DFT results

Calculations on CClN (Pmmn) with HSE06+D3 (remark: without LO-TO splitting) yield a highest Γ-point phonon frequency of 2350 1/cm. Measurements on it find a highest zone-centre phonon of 2210 cm⁻¹ (polycrystal, 78 K, Raman).
With GGA-PBEsol, we obtain for Ag2CdVTe4 (I-42m) (-1.5% uniaxial strain along [001]) (remark: without LO-TO splitting) a highest Γ-point phonon frequency of 273 1/cm.
Calculations on B2Al4P5As (No. 156) (biaxially strained by +0.75% in the (0001) plane) with HSE (remark: without LO-TO splitting) yield a highest Γ-point phonon frequency of 729 1/cm.
Calculations on Cs2KWF6 (No. 225) with GGA-PBEsol (remark: without LO-TO splitting) yield a highest Γ-point phonon frequency of 531 1/cm.